PBE+D3(BJ) gives hexagonal Cu2PI in P-6m2 (at 1.5 GPa) an average DOS within approximately ±0.4 eV of the Fermi level of 0.378 states/eV per atom.
DFT-PBE predicts that HfWN2 in P-6m2 (P-6m2 order with 62% unlike pairs) has an average DOS within approximately ±0.4 eV of the Fermi level of 0.124 states/eV per atom and an energy difference ΔE with respect to the P-6m2 arrangement having 25% dissimilar-atom pairs of -66.23 meV atom⁻¹.
PW91 predicts that tetragonal PdPtFe2 in P4/mmm (AFM, alternating (110) planes) has an average DOS within approximately ±0.4 eV of the Fermi level of 0.995 states/eV per atom and a largest local spin magnetic moment μ_spin of 2.869 Bohr magnetons.
PBE+D3(BJ) predicts that W3VSe8 in P3m1 has an average DOS within approximately ±0.4 eV of the Fermi level of 0.182 states/eV per atom, a spin polarization near the Fermi level of -22.40 % and a largest local spin magnetic moment μ_spin of 0.812 Bohr magnetons.
DFT-PBE predicts that trigonal VSiC2 in P3m1 (treated as non-magnetic) has an average DOS within approximately ±0.4 eV of the Fermi level of 0.557 states/eV per atom and a relative energy vs. FM start of 6.75 meV per V atom.
DFT-PBEsol predicts that Co6HfSiGe5 in P6mm has an average DOS within approximately ±0.4 eV of the Fermi level of 0.669 states/eV per atom.
WC gives tetragonal MoReO6 in P42_12 an average DOS within approximately ±0.4 eV of the Fermi level of 0.164 states/eV per atom.
WC gives monoclinic TiHf2N3 in C2/m (C2/m ordering) an average DOS within approximately ±0.4 eV of the Fermi level of 0.362 states/eV per atom.
rev-vdW-DF2 gives hexagonal MoWV2Te8 in P-6m2 an average DOS within approximately ±0.4 eV of the Fermi level of 0.368 states/eV per atom, a spin polarization near the Fermi level of -17.84 % and a largest local spin magnetic moment μ_spin of 0.850 Bohr magnetons.
GFN1-xTB (tight binding) predicts that monoclinic Ge2Si5C5 in Cm (applied [010]–[100] shear of +2.25%) has an average DOS within approximately ±0.4 eV of the Fermi level of 0.169 states/eV per atom.
DFT (LDA) gives trigonal Ga2B4N3P3 in P3m1 (lattice parameters set to Al2B4N3P3 values) (remark: doubtful: a control may not isolate what it is meant to, or may not be quite as described) an average DOS within approximately ±0.4 eV of the Fermi level of 0.203 states/eV per atom.
DFT-PBE predicts that monoclinic Hf6CN5 in C2/m (+1.6% axial strain in the [100] direction) has an average DOS within approximately ±0.4 eV of the Fermi level of 0.266 states/eV per atom, a strain energy of 4.322 meV atom⁻¹ and a uniaxial stress σ (positive in tension) of 7.212 GPa.
vdW-DF-C09 predicts that Ta3NbCr2N6 in Pm (no spin) has an average DOS within approximately ±0.4 eV of the Fermi level of 0.592 states/eV per atom.
GFN1-xTB (tight binding) gives orthorhombic VTi2WS8 in Cmm2 (+3.6% biaxial strain parallel to (001), zero out-of-plane strain) (remark: doubtful: it relaxed to a cell whose proportions differ from the given one's by over 8%) an average DOS within approximately ±0.4 eV of the Fermi level of 1.511 states/eV per atom, a strain energy of 25.48 meV atom⁻¹ and a mean in-plane normal stress in the tension-positive convention of 5.356 GPa.
DFT-r2SCAN gives cubic Co in I-43m an average DOS within approximately ±0.4 eV of the Fermi level of 0.877 states/eV per atom, a spin polarization near the Fermi level of -72.70 % and a largest local spin magnetic moment μ_spin of 2.053 Bohr magnetons. Experimentally, Co (phase not stated) has an ordered moment of 1.71 μB (for Co, spin moment, 3d plus 4s, neutron diffraction).
DFT-PBE predicts that tetragonal Sn2AlGaMn2 in P4mm (treated as non-magnetic) has an average DOS within approximately ±0.4 eV of the Fermi level of 1.132 states/eV per atom and an energy referenced to the solution from a ferromagnetic initial guess of 313.6 meV per Mn atom.
DFT-r2SCAN predicts that cubic Ba4As3 in I-43d (-4.5% axial strain in the [001] direction) has an average DOS within approximately ±0.4 eV of the Fermi level of 0.629 states/eV per atom.
DFT-PBEsol gives monoclinic NiTiHf2Si8 in Pm (+1.5% (001) biaxial strain) an average DOS within approximately ±0.4 eV of the Fermi level of 0.291 states/eV per atom, a strain energy of 3.612 meV atom⁻¹ and a mean in-plane normal stress in the tension-positive convention of 2.436 GPa.
DFT-PBE gives trigonal WMoN2 in P3m1 (-0.5% (10-10) biaxial strain) an average DOS within approximately ±0.4 eV of the Fermi level of 0.452 states/eV per atom, a strain energy of 1.215 meV atom⁻¹ and a mean in-plane normal stress in the tension-positive convention of -3.824 GPa.
PBE+D3(BJ) predicts that trigonal ReSTe in P3m1 has an average DOS within approximately ±0.4 eV of the Fermi level of 0.709 states/eV per atom.
DFT-PBE predicts that tetragonal ZnNi3Mn2 in P4/mmm has an average DOS within approximately ±0.4 eV of the Fermi level of 0.673 states/eV per atom, a spin polarization near the Fermi level of -27.10 % and a largest local spin magnetic moment μ_spin of 3.418 Bohr magnetons.
DFT-PBE gives Ti4CoAl7 in Imm2 (-4.5% biaxial strain in the (001) plane, other dimensions held) an average DOS within approximately ±0.4 eV of the Fermi level of 0.548 states/eV per atom, a strain energy of 60.63 meV atom⁻¹ and a mean in-plane normal stress in the tension-positive convention of -15.70 GPa.
WC predicts that Nb2AsP in Cm (+1.6% uniaxial strain along [100]) has an average DOS within approximately ±0.4 eV of the Fermi level of 0.299 states/eV per atom.
PBE+D3(BJ) gives rhombohedral Sb16Te3 in R-3m (+3% biaxial strain parallel to (0001), zero out-of-plane strain) an average DOS within approximately ±0.4 eV of the Fermi level of 0.203 states/eV per atom, a strain energy of 19.24 meV atom⁻¹ and a mean in-plane normal stress in the tension-positive convention of 3.231 GPa.
DFT (LDA) gives tetragonal FeSrCO2 in P4/mmm (FM spin arrangement) an average DOS within approximately ±0.4 eV of the Fermi level of 0.451 states/eV per atom, a spin polarization near the Fermi level of -24.93 % and a largest local spin magnetic moment μ_spin of 1.991 Bohr magnetons.
DFT-PBE predicts that orthorhombic Ni9FeMn2 in Cmmm (+2% (001) biaxial strain) has an average DOS within approximately ±0.4 eV of the Fermi level of 0.788 states/eV per atom, a spin polarization near the Fermi level of -19.34 % and a largest local spin magnetic moment μ_spin of 3.465 Bohr magnetons.
rVV10 gives monoclinic AlB3P4 in C2/m an average DOS within approximately ±0.4 eV of the Fermi level of 0.088 states/eV per atom.
WC gives HfFe6Ge6-type Sn6Mn6Lu an average DOS within approximately ±0.4 eV of the Fermi level of 0.585 states/eV per atom, a spin polarization near the Fermi level of -16.67 % and a largest local spin magnetic moment μ_spin of 2.338 Bohr magnetons. Measurements on it find an ordered moment of 2.15 μB (for Mn, 2 K, neutron diffraction).
DFT (LDA) predicts that rhombohedral Al10MoNb in R-3 (-3% axial strain in the [0001] direction) has an average DOS within approximately ±0.4 eV of the Fermi level of 0.205 states/eV per atom.
optB88-vdW gives hexagonal Pt10LaNa in P6/mmm an average DOS within approximately ±0.4 eV of the Fermi level of 0.672 states/eV per atom.
DFT-r2SCAN gives AlTa3C2 MAX phase (+2% biaxial strain parallel to (0001), zero out-of-plane strain) an average DOS within approximately ±0.4 eV of the Fermi level of 0.236 states/eV per atom.
AM05 predicts that hexagonal BiIn3Pd8 in P-6m2 has an average DOS within approximately ±0.4 eV of the Fermi level of 0.460 states/eV per atom.